Simulation summary

compound & space group & system & functional & remark & result & measured \\
\hline
In4GeSb2Te & I-42m & - & DFT-PBEsol & - & density 5.60 g/cm³; energy above competing phases 26 meV/atom; states at Fermi level 0.00 per eV per atom & - \\
Ca2CoSi2O7 & P-421m & - & PBEsol+DMFT at 600 K & - & magnetic ions' share of the states at the poorer edge of the gap by DMFT, taken as 0 if there is no gap or a wide band sets it 4 % & - \\
BaSrNBr & R3m & (11-20) facet & DFT (r2SCAN) & - & surface energy 0.6 J/m2 & - \\
Ru4ZnSi3 & P4/mmm & - & DFT (r2SCAN) & - & shear modulus 121 GPa; Young's modulus 314 GPa & - \\
Bi13O20 & I23 & (211) surface & DFT (r2SCAN) & - & surface energy 0.5 J/m2 & - \\
WC-type chromium monocarbide & P-6m2 & - & DFT (r2SCAN) & - & bulk modulus 362 GPa & - \\
Sr2HfRuO6 & I4/m & - & DFT (r2SCAN) & - & density 7.10 g/cm³; energy above competing phases 8 meV/atom; cohesive energy 6.17 eV/atom; states at Fermi level 0.28 per eV per atom & - \\
Hf2TaSi2 & P4/mbm & - & r²SCAN, at 300 K with vibrations & - & volume at 300 K with vibrations by r2SCAN 17.22 Å³ per atom & - \\
SrGa12O19 & P63mc & - & hybrid DFT (HSE06) & - & theoretical band gap 4.0 eV & - \\
TaRe & Pm-3m & (100) surface & DFT (r2SCAN) & - & surface energy 3.8 J/m2 & - \\
LiC5H3O4N2·H2O & P1 & - & DFT (r2SCAN) & - & shear modulus 11 GPa; Young's modulus 28 GPa & - \\
nickel diphosphate & C2/m & - & r²SCAN+U & - & density 4.18 g/cm³; energy above competing phases 10 meV/atom & density = 4.1698 g/cm³ (β, single crystal, 853 K, X-ray density, high-temperature Weissenberg X-ray) \\
Ti4Tc3Pt & Pmmm & - & r²SCAN+DMFT at 600 K with a fixed double counting, paramagnetic & - & paramagnet's gap by DMFT 0.0 eV; mass enhancement by DMFT 1.09; electronic heat capacity coefficient γ by DMFT, per formula unit 8.5 mJ/(mol K²); instantaneous local moment by DMFT 1.613 μB; lasting local moment by DMFT 0.05 μB & - \\
CaLaMgTaO6 & Pc & - & derived from the RPA on formation and cohesion (on r²SCAN's orbitals) & - & formation energy per O atom by the RPA -5.63 eV & - \\
Zr5Sn3Si & P63/mcm & (0001) facet & DFT (r2SCAN) & - & surface energy 1.7 J/m2 & - \\
Ti2Fe3Pt3 & Pmmm & - & DFT (r2SCAN) & - & shear modulus 79 GPa; Young's modulus 210 GPa & - \\
Na4Ni5O10 & P-1 & - & r²SCAN+DMFT at 600 K & - & share of one kind of magnetic ion in the states at the poorer edge of the gap by DMFT 19 % & - \\
Pb8Te & I4/mmm & (110) facet & DFT (r2SCAN) & - & surface energy 0.3 J/m2 & - \\
MnGaB & Cmmm & - & PBEsol+DMFT at 600 K with a fixed double counting & - & magnetic ions' share of the states at the poorer edge of the gap by DMFT, taken as 0 if there is no gap or a wide band sets it 0.00 %; mean lasting moment of the Mn atoms by DMFT 0.93 μB & - \\
BiFeO3 & P4mm & (111) surface & r²SCAN+U & - & surface energy 1.0 J/m2 & - \\
magnesium tetraboride & Pnma & - & DFT (r2SCAN) & - & magnetic moment 0.0 μB/atom & - \\
WCo7 & P-6m2 & (10-10) surface & DFT (r2SCAN) & - & surface energy 2.4 J/m2 & - \\
CrTi2F9 & C2 & - & a test of r²SCAN+U's magnetic order (no splitting calculated) & not an altermagnet & mean altermagnetic splitting in HSE06 0.000 eV & - \\
scheelite-type calcium molybdate & - & - & r²SCAN, harmonic & - & lowest optical phonon at Γ (negative if imaginary) by r2SCAN 113 cm⁻¹; highest phonon at Γ without the LO shift by r2SCAN 895 cm⁻¹; lowest phonon among the waves that double the cell (negative if imaginary) by r2SCAN 72 cm⁻¹; most imaginary phonon (negative, or 0 if there is none) by r2SCAN 0 cm⁻¹; top of the phonon spectrum by r2SCAN 916 cm⁻¹; mean phonon frequency by r2SCAN 377 cm⁻¹ & highest zone-centre phonon = 877 cm⁻¹ (Raman spectroscopy) \\
HfMoO4 & P2/c & - & r²SCAN0 & - & formation energy -2.9 eV/atom & - \\
LaThH4 & I41/amd & ion: H, by: vacancy, directions: 1 & r²SCAN (on a learned potential's structures, which DFT didn't relax again where its forces were small, with any size correction from that potential's own relaxations) & here with no correction for the supercell's size & migration barrier for H by vacancies along the easiest path 0.77 eV & - \\
Ruddlesden-Popper BaLa2Fe2O7 & - & - & DFT (r2SCAN) & - & formation energy -2.8 eV/atom & - \\
Cu2NiO3 & Pmmn & - & DFT (r2SCAN) & - & theoretical band gap 1.1 eV & - \\
melilite-type Ba2CuGe2O7 & - & - & r²SCAN+U & - & volume 16 Å³/atom & - \\
Fe5Co2 & R-3m & - & DFT (r2SCAN) & - & density 8.19 g/cm³; energy above competing phases -2 meV/atom; cohesive energy 4.83 eV/atom; states at Fermi level 0.29 per eV per atom & - \\
eta-Mn3N2 & I4/mmm & (110) surface & DFT (r2SCAN) & - & work function 3.5 eV & - \\
Ca2LaSbO6 & P21 & without spin polarization & DFT (r2SCAN) & - & volume 14 Å³/atom & - \\